Task: estimate the PBE result for KTiSe2 [R-3m].
Answer: net spin moment 0.00 Bohr magnetons per atom

Q: What does r2SCAN give for double perovskite Ba2CdReO6?
A: The net spin moment is 0.10 Bohr magnetons per atom.
In the lab, Ba2CdReO6 (I4/m) shows a saturation moment per atom of 0.021 μB (polycrystal, 2 K, magnetometry at 7 T).

Task: estimate the r2SCAN result for ScPtCd2 [Cmcm].
Answer: net spin moment 0.00 Bohr magnetons per atom

Q: What does r2SCAN give for ordered BSe0.5S0.5 [R-3m]?
A: The net spin moment is 0.00 Bohr magnetons per atom.

Q: What does r2SCAN+rVV10 give for (H2S)(Br2) [Imm2]?
A: The net spin moment is 0.00 Bohr magnetons per atom.

Task: estimate the r2SCAN result for LiBe4AlN4 [C2/c].
Answer: net spin moment 0.00 Bohr magnetons per atom

Task: estimate the r2SCAN result for UAsP [P4/nmm].
Answer: net spin moment 0.00 Bohr magnetons per atom

Q: What does r2SCAN+U give for Fe2CrO4 [Imma]?
A: The net spin moment is 0.14 Bohr magnetons per atom.
When Fe2CrO4 (spinel, Fd-3m) is measured, the saturation moment per atom is 0.292 μB (10 K).

Q: What does r2SCAN give for BaSrCu4O4 [I-4m2]?
A: The net spin moment is 0.00 Bohr magnetons per atom.

Task: estimate the r2SCAN result for YbCo3 [R-3m].
Answer: net spin moment 1.21 Bohr magnetons per atom

Q: What does r2SCAN give for KNi5BeAs2 [P4/mmm]?
A: The net spin moment is 0.00 Bohr magnetons per atom.

Task: estimate the rev-vdW-DF2 result for TaNbS4 [P-6m2].
Answer: net spin moment 0.00 Bohr magnetons per atom